Computed values

MACE-MPA-0 (machine-learned potential) run on CrFeCo2N4 in Cm, -1.5% biaxial strain in the (001) plane finished: cell volume per atom = 9.4 Å^3/atom
GGA-PBE run on AgF4Sc in R-3m, #166 finished: cell volume per atom = 13.7 Å^3/atom
GGA-PBEsol run on rock-salt GeS in Fm-3m finished: cell volume per atom = 19.0 Å^3/atom; vs observed: GeS (Pnma): volume = 20.48 Å³/atom (diffraction)
PET-OMat-S (machine-learned potential) run on high quartz (O2Si), pressure: 4 GPa finished: cell volume per atom = 13.6 Å^3/atom; vs observed: O2Si (P6222) at ambient pressure: volume = 13.23 Å³/atom (diffraction)
GGA-PBEsol run on Al2LuO6Y in Imm2, #44 finished: cell volume per atom = 10.0 Å^3/atom
SevenNet-0+D3(BJ) (machine-learned potential) run on HfS3Se5Sn3 in Pm, #6, -1.5% isotropic strain within the (001) plane finished: cell volume per atom = 24.0 Å^3/atom
DFT-LDA run on K3NaCrCl6 in R-3m, at 2 GPa finished: cell volume per atom = 24.2 Å^3/atom
MACE-MPA-0 (machine-learned potential) run on FeCo2Si in Fm-3m finished: cell volume per atom = 11.1 Å^3/atom
PBE+U run on alpha-Cl3Gd2N finished: cell volume per atom = 23.1 Å^3/atom
MACE-MPA-0 (machine-learned potential) run on AgRb5Te3 in P-62m, #189, pressure: 2 GPa finished: cell volume per atom = 41.8 Å^3/atom
CHGNet 0.3.0 (machine-learned potential) run on C2MoNb in Pmm2, #25 finished: cell volume per atom = 11.1 Å^3/atom
DFT-LDA run on CoFe in P-6m2, #187, +1% axial strain in the [0001] direction (remark: doubtful) finished: cell volume per atom = 9.7 Å^3/atom; vs observed: unstrained CoFe (Pm-3m): volume = 11.66 Å³/atom (diffraction)
Tersoff (force field) run on 4H-CSi in P6_3mc, #186, -1.2% isotropic strain within the (0001) plane finished: cell volume per atom = 10.1 Å^3/atom; vs observed: unstrained CSi (27-layer polytype, R3m): volume = 10.34 Å³/atom (diffraction)
GGA-PBEsol run on Cs2HgS in Fm-3m, #225 finished: cell volume per atom = 35.5 Å^3/atom
GGA-PBEsol run on AgHf2 in I4/mmm, #139, +3% isotropic strain within the (001) plane finished: cell volume per atom = 20.3 Å^3/atom
PBE+D3(BJ) run on ordered Cd0.5Hg0.5Se in R3m, #160 finished: cell volume per atom = 29.1 Å^3/atom
GGA-PBE run on ordered Ta0.6Nb0.4C in R-3m, #166, -0.5% isotropic strain within the (0001) plane finished: cell volume per atom = 11.2 Å^3/atom
GGA-PBEsol run on NiPt6Si in P4/mmm finished: cell volume per atom = 14.2 Å^3/atom
PET-OMat-S (machine-learned potential) run on BaIn4 in I4/mmm, #139 finished: cell volume per atom = 31.4 Å^3/atom
GGA-PBEsol run on SV in Cmcm, #63 finished: cell volume per atom = 12.8 Å^3/atom; vs observed: SV (P63/mmc): volume = 14.21 Å³/atom (diffraction)
GGA-PBE run on C12Dy8Fe5 in C2/m, #12 finished: cell volume per atom = 14.2 Å^3/atom
GGA-PBE run on Fe2Nb2Sn5V2 in Ibam, #72 finished: cell volume per atom = 18.1 Å^3/atom
EAM (force field) run on Co5Fe6Ni in Pmmm, #47, +0.8% axial strain in the [010] direction finished: cell volume per atom = 11.4 Å^3/atom
r²SCAN run on WZ AsGa finished: cell volume per atom = 22.8 Å^3/atom; vs observed: AsGa (F-43m): volume = 22.59 Å³/atom (diffraction)